- ScHf<sub>5</sub> (space group P-62m): r²SCAN average volume per atom 22 A^3/atom
- PHF<sub>2</sub> (space group P2<sub>1</sub>2<sub>1</sub>2<sub>1</sub>), at 3 GPa: r²SCAN+D3(BJ) unit-cell edge length a 4.040 Å, b lattice parameter 5.819 Å, c 7.190 Å, theoretical density 2.750 g/cc, average nearest-neighbor distance ⟨d<sub>NN</sub>⟩ 1.503 Å, shortest center-to-vertex distance in the H coordination polyhedron 1.398 Å
- Sn2PbSi (space group P-4m2): PET-MAD-S 1.6 (machine-learned potential) frequency of the lowest Γ-point optical mode (negative values denote imaginary frequencies) 41.37 cm-1
- TaAlB4 (space group Pmmm): revPBE average volume per atom 9 A^3/atom
- tin dioxide (SnO<sub>2</sub>) (space group P6<sub>2</sub>22): optB86b-vdW average volume per atom 23 A^3/atom [expt.: SnO2 (P42/mnm): volume 11.92 Å³/atom (diffraction)]
- MoReS<sub>4</sub> (space group R3m), at 1.5 GPa: PBE+D3(BJ) average volume per atom 17 A^3/atom
- γ-CuTi-type ZrAg: GGA-PBEsol frequency of the lowest Γ-point optical mode (negative values denote imaginary frequencies) 128.8 cm-1
- In<sub>4</sub>N<sub>3</sub>Cl<sub>3</sub> (space group Cm), -0.5% biaxial strain in the (001) plane: GGA-PBEsol average volume per atom 21 A^3/atom
- Ta<sub>2</sub>MoCd (space group Fm-3m): r²SCAN DOS at the Fermi level 0.187 states/eV per atom, mean Fermi speed 2.508 10⁵ m/s
- TaMnRuAl (space group F-43m): LDA formation enthalpy -0.4 eV atom⁻¹
- HfW<sub>2</sub>S<sub>3</sub>Se<sub>3</sub>, 2D slab, +1.5% biaxial strain in its plane: SevenNet-0 (machine-learned potential) frequency of the lowest Γ-point optical mode (negative values denote imaginary frequencies) 51.20 cm-1
- GeBi<sub>2</sub>SeTe<sub>3</sub> (space group R3m): rev-vdW-DF2 average volume per atom 31 A^3/atom
- In<sub>3</sub>AlSe<sub>4</sub> (space group I-42m): PET-OMat-S (machine-learned potential) frequency of the lowest Γ-point optical mode (negative values denote imaginary frequencies) -35.15 cm-1
- strontium hafnium ruthenium oxide (Sr2HfRuO6) (space group P4/mmm), (110)-plane biaxial strain: +3%: optB88-vdW net magnetization 0.2 Bohr magnetons per atom
- Ga2SeS, sheet: rSCAN (remark: doubtful) VBM depth below vacuum 6.4 eV
- Cr<sub>9</sub>Cu<sub>3</sub>O<sub>16</sub> (space group C2): PBE+U net magnetization 0.9 Bohr magnetons per atom